crystal & space group & system & theory & remark & result & lab value \\
\hline
Sn$_{3}$Ge$_{4}$ & No. 166 & arsenic substitutional on germanium (site 2 of 4), 1/24 substitution & r2SCAN meta-GGA & - & substitution energy 0.2 eV & - \\
ordered Sc$_{0.25}$In$_{0.5}$Ga$_{0.25}$N & No. 160 & - & HSE06 hybrid DFT & - & theoretical widest gap near the Fermi level 2.344 eV; theoretical gap between filled and empty levels 2.344 eV & - \\
Li2SrSe2 & P-3m1 & - & vdW-DF2 & - & theoretical widest gap near the Fermi level 3.241 eV; theoretical gap between filled and empty levels 3.241 eV & - \\
AuAsTe & C2/m & (001) surface, 13.1 Å film & HSE06 hybrid DFT & doubtful & electron affinity 4.5 eV & - \\
V4SiSb2 & I4/mcm & (101) surface, 8.4 Å film & r2SCAN meta-GGA & - & work function 4.3 eV & - \\
Bi3SbS6 & Cmc21 & (110) surface, 8.5 Å film & r2SCAN+D3(BJ) & doubtful: it includes the strain energy of another functional's geometry & surface energy 0.3 J/m² & - \\
Y$_{6}$FeSb$_{2}$ & No. 189 & tin substitutional on antimony, 16.7% Sn substitution & GGA-PBEsol & - & lattice constant a 8.107 Å; lattice constant c 4.106 Å; mean distance from the doped site to its 9 nearest neighbours 3.200 Å; change in volume per atom 0.306 % & - \\
Ba3Zn4Ga2 & C2/m & - & r2SCAN+SOC & - & density of states within about 0.4 eV of the Fermi level 0.820 states/eV per atom & - \\
YInO$_{3}$ & No. 185 & lead substitutional on indium, 1/6 substitution & HSE12s & doubtful: the cell isn't fully relaxed & theoretical widest gap near the Fermi level 1.631 eV; theoretical gap between filled and empty levels 0.743 eV; net spin moment of the cell 1 μB; largest spin moment on one atom 0.226 μB & undoped YInO3 (P63cm): band gap 3.8 eV (powder, diffuse reflectance edge) \\
Ba$_{3}$Cu$_{6}$SiGe$_{2}$ & No. 12 & - & SevenNet-l3i5 (machine-learned potential) & - & shear modulus (Hill average) 20.82 GPa; Young's modulus (Hill average) 55.52 GPa; highest zone-centre vibration of the computed cell 326.7 cm⁻¹; energy of mixing from BaCu2Si and BaCu2Ge in the R-3m structure -1.685 meV/atom; Poisson's ratio (Hill average) 0.333; longitudinal speed of sound in a polycrystal 3.717 km/s & - \\
Ag2Al & P4/nmm & (100) surface, 4.3 Å film & r2SCAN+SOC & - & work function 4.3 eV & - \\
RhAl$_{6}$Ge$_{2}$ & No. 157 & neutral rhodium-on-germanium antisite, 54-atom supercell, referenced to the pure elements & HSE06 hybrid DFT & doubtful: it includes the strain energy of another functional's geometry & formation energy -2.7 eV & - \\
La6Sb2AsBr6 & P-31m & - & vdW-DF2 & doubtful: it includes the strain energy of another functional's geometry & formation energy -1.8 eV per atom & - \\
Sc2NiAl & P4/mmm & (110) surface, 9.1 Å film & HSEsol & doubtful: it includes the strain energy of another functional's geometry & surface energy 1.5 J/m² & - \\
α-YSF & P4/nmm & - & HSE06 hybrid DFT & - & theoretical widest gap near the Fermi level 2.237 eV; theoretical gap between filled and empty levels 2.237 eV & - \\
Ir$_{7}$Rh$_{2}$ & No. 162 & (10$\bar{1}$0) surface plane, 8.1 Å thin film & GGA-PBEsol & - & surface energy 3.2 J/m² & - \\